crystal	symmetry	system	theory	remark	result	experiment
BaTaO3	Pm-3m	-1% biaxial strain in the (111) plane	DFT-LDA	-	electronic DOS in a window of about ±0.2 eV centered on the Fermi energy 0.216 states/eV per atom; energy relative to the unstrained structure 2.767 meV atom⁻¹; mean in-plane stress σ∥ (positive = tensile) -3.154 GPa	-
NaPSeTe	P3m1	-	HSE06@PBE	-	calculated Eg^dir 0.332 eV	-
moschelite (HgI)	-	+1.5% uniaxial strain along [100], other dimensions held	BLYP+D3(BJ)	-	calculated Eg^dir 1.359 eV	-
MoRuSi	F-43m	-	PET-OMat-S (machine-learned potential)	-	ΔHf -0.22 eV/atom	-
GaTe	-	isolated sheet	DFT-LDA	-	wavenumber of the lowest-lying optical phonon at the Brillouin zone centre (negative if imaginary) 45.20 1/cm	-
η-Fe2C	-	+3% biaxial strain in the (100) plane	SevenNet-l3i5 (machine-learned potential)	-	energy relative to the unstrained structure 9.666 meV atom⁻¹; mean in-plane stress σ∥ (positive = tensile) 5.415 GPa	-
Li12Au4SO11	Amm2	+0.75% uniaxial strain along [010]	DFT (r2SCAN)	-	calculated Eg^dir 1.933 eV	-
CsMgCl3	R-3m	-	SevenNet-0 (machine-learned potential)	-	wavenumber of the lowest-lying optical phonon at the Brillouin zone centre (negative if imaginary) 35.27 1/cm	-
ordered Ti0.25Zr0.75O2	I4/mmm	-	DFT (PBE)	-	density 5.792 g/cm³; average nearest-neighbor distance ⟨dNN⟩ 2.159 angstrom; a-axis length 5.052 angstrom; c-axis lattice parameter 10.10 angstrom; average nearest-neighbor distance at the 8-coordinate Ti site 2.145 angstrom	-
CaYAlO4	I4mm	-	DFT-LDA	doubtful: it includes the strain energy of another functional's geometry	ΔHf -3.58 eV/atom	-
Ga3Sb3N4As2	Cm	-	DFT (PBE)	-	average Sb-site bond length (first coordination sphere) 2.322 angstrom	-
SnWO5	I4mm	on the lattice of VWO5	DFT (PBE)	-	average nearest-neighbor distance ⟨dNN⟩ 1.813 angstrom; average nearest-neighbor distance at the 5-coordinate Sn site 1.909 angstrom	-
NaGaZr2O6	P4/mmm	-	MACE-MPA-0 (machine-learned potential)	-	wavenumber of the lowest-lying optical phonon at the Brillouin zone centre (negative if imaginary) -197.1 1/cm	-
ZrNiGe2	Pmn21	-2% biaxial strain in the (010) plane	DFT (PBEsol)	-	V/N 15.5 Å^3/atom	-
SrMnSn2	I4/mmm	-	MACE-MPA-0 (machine-learned potential)	not the ground state	wavenumber of the lowest-lying optical phonon at the Brillouin zone centre (negative if imaginary) 13.74 1/cm	-
HfZrO4	Pmmn	-0.75% biaxial strain in the (001) plane	DFT (r2SCAN)	-	maximum first-shell bond length around oxygen 2.063 angstrom; out-of-plane strain normal to (001) 0.334 %	-
PbSn3S8	Cmmm	-	SevenNet-0 (machine-learned potential)	-	V/N 25.5 Å^3/atom	-
PbSi7	Pm	on the lattice of GeSi7	WC	-	electronic DOS in a window of about ±0.2 eV centered on the Fermi energy 0.092 states/eV per atom	-
PtIn2	Fm-3m	-	DFT-LDA	-	V/N 21.1 Å^3/atom	volume = 21.37 Å³/atom (diffraction)
TaTiCo6	P-6m2	-	DFT (PBEsol)	-	density 10.72 g/cm³; average nearest-neighbor distance ⟨dNN⟩ 2.439 angstrom; a-axis length 5.061 angstrom; c-axis lattice parameter 4.067 angstrom; average nearest-neighbor distance at the 12-coordinate Ti site 2.535 angstrom	-
MoVTe2Se2	P3m1	+0.5% biaxial strain in the (0001) plane	DFT-LDA	-	magnetization M 0.12 μB/atom	-
K2TlAlBr6	Fm-3m	-	BLYP	-	calculated band gap 2.55 eV	-
Sn5MgO6	P4mm	+1.6% biaxial strain in the (001) plane	PBE0@PBE	-	calculated Eg^dir 2.728 eV	-
Zn2AgBiO4	Pmc21	-	DFT (PBEsol)	-	electronic DOS in a window of about ±0.4 eV centered on the Fermi energy 0.308 states/eV per atom	-
Mg10TlIn	C2	-	PET-MAD-S 1.6 (machine-learned potential)	-	polycrystalline shear modulus in the Voigt-Reuss-Hill approximation 18.22 GPa; Hill Young's modulus EH 47.52 GPa; Poisson's ratio (Voigt–Reuss–Hill average) 0.304; polycrystalline longitudinal elastic wave velocity vl 4.341 km/s; speed of sound (shear waves, polycrystal) 2.305 km/s; Debye temperature ΘD from the average sound velocity 270.9 K	-
InGa2AlO6	R3	-3% uniaxial strain along [0001]	DFT (r2SCAN)	-	electron effective mass 0.28 m₀	-
Mg4SnSiO8	F-43m	-	MACE-MPA-0 (machine-learned potential)	-	polycrystalline shear modulus in the Voigt-Reuss-Hill approximation 80.67 GPa; Hill Young's modulus EH 206.8 GPa; C11 238.2 GPa; C12 117.6 GPa; C44 98.02 GPa; Poisson's ratio (Voigt–Reuss–Hill average) 0.282	-
Sc2InN3	P-3m1	-1% biaxial strain in the (10-10) plane	DFT (r2SCAN)	-	V/N 11.6 Å^3/atom	-
AuCuSn8	C222	-0.5% biaxial strain in the (001) plane	DFT (PBE)	-	electronic DOS in a window of about ±0.2 eV centered on the Fermi energy 0.442 states/eV per atom; energy relative to the unstrained structure 0.664 meV atom⁻¹	-
Ag2TeO3	C2/m	-3% uniaxial strain along [100]	r2SCAN+D4	-	electron effective mass 1.02 m₀	-
Hf3Zr3TiN7	I4mm	-1.2% biaxial strain in the (100) plane	DFT (PBE)	-	V/N 11.4 Å^3/atom	-
GeZr3O8	Pmm2	-	SevenNet-0 (machine-learned potential)	-	ΔHf -2.82 eV/atom	-